DD-RSH-CAM with spin-orbit coupling predicts that orthorhombic O₄SnZr in Cmmm has a calculated bandgap difference (lowest direct − fundamental, DD-RSH-CAM) of 0.00 eV. BSE on r2SCAN gives tetragonal praseodymium orthovanadate in I4₁/amd a linear dichroism in O K-edge XAS of 1.43 Mb and a BSE core-exciton binding energy of the first O K-edge peak of 2.2 eV. r2SCAN+U+rVV10 gives orthorhombic Cl₂FTi in Immm a four-phonon contribution to the total scattering rate of heat-carrying phonons at room temperature (BTE, r2SCAN+U) of 16.3 % and a phonon mean free path at 50% cumulative lattice thermal conductivity at room temperature (BTE, r2SCAN+U) of 12.0 nm. r²SCAN predicts that orthorhombic Mo₂Si in Fddd has a London magnetic penetration depth of the defect-free crystal (r2SCAN plus any SOC correction) of 71 nm, a r2SCAN superconducting coherence length in the clean limit, including any spin-orbit correction of 652 nm, a λ⟨ω²⟩ (r2SCAN, with any SOC correction) of 253 meV² and an ω_log (r2SCAN, with any SOC correction) of 21.6 meV. r2SCAN+rVV10 predicts that SrO3 in Aea2 has an incompressibility of 69 GPa. a learned potential, harmonic, on a structure that the potential relaxed and DFT didn't gives cubic aluminum antimonide a minimum optical mode frequency at Γ from a machine-learning force field (MLFF, imaginary modes negative) of 325 1/cm, a MLIP highest zone-center phonon frequency without the non-analytical correction of 325 1/cm, a MLIP-predicted frequency of the softest cell-doubling mode (negative for an unstable mode) of 53 1/cm, a MLIP minimum phonon frequency ω_min (negative if imaginary, otherwise 0) of 0 1/cm, a maximum phonon frequency (machine-learning potential) of 350 1/cm and an average phonon frequency from a machine-learning interatomic potential of 203 1/cm. Measurements on AlSb (F-43m) find a highest zone-centre phonon of 319 cm⁻¹ (infrared reststrahlen reflectivity). G0W0@r2SCAN predicts that tetragonal Te₂Zr₃ in I4/mmm has a hot-electron lifetime at 2 eV (G0W0) of 5.1 fs, a mean free path for inelastic scattering of 2 eV electrons at the G0W0 level of 1.9 nm, a mean free path for inelastic scattering of 5 eV electrons at the G0W0 level of 0.6 nm, a G0W0 quasiparticle lifetime of holes 2 eV below the Fermi level of 3.7 fs and a hole λ_inel (2 eV, G₀W₀) of 1.0 nm. r²SCAN gives trigonal Ca₂O₃Zn in P3̄m1 a Debye-averaged speed of sound of 3.61 km/s, a highest acoustic velocity v_max over all propagation directions of 7.58 km/s, a min. single-crystal sound speed (all directions) of 2.16 km/s, a longitudinal acoustic impedance of the polycrystalline aggregate of 29.6 MRayl and a minimum lattice thermal conductivity at room temperature (Cahill model) of 1.16 W/m·K. Boltzmann equation in r2SCAN predicts that orthorhombic S₂TeZn₃ in Imm2 (temperature: 300) has a r2SCAN direction-averaged lattice thermal conductivity κL at room temperature of 16.0 W/m·K, a minimum principal component of κph(300 K) from the BTE at the r²SCAN level of 14.91 W/m·K, a κL anisotropy (max/min) at room temperature from the r²SCAN phonon BTE of 1.16, a r2SCAN BTE mode-averaged phonon linewidth normalized by frequency at room temperature of 1.71 % and a Wigner coherence term as a fraction of the total lattice thermal conductivity at room temperature (r2SCAN, Boltzmann transport) of 0.64 %. r2SCAN+rVV10 gives Rb2Sn2O3 in Pnma a lattice contribution to the thermal conductivity at room temperature, maximized over direction (Boltzmann equation, r2SCAN functional) of 1.96 W/m·K. r2SCAN+U gives orthorhombic AlFeO₅Ti in Cmc2₁ an atomic volume of 10.8 Å^3/atom. r²SCAN predicts that the (001) surface plane of monoclinic Cu₇Ga₃La₂ in P2/m has a surface formation energy of 1.14 J m-2.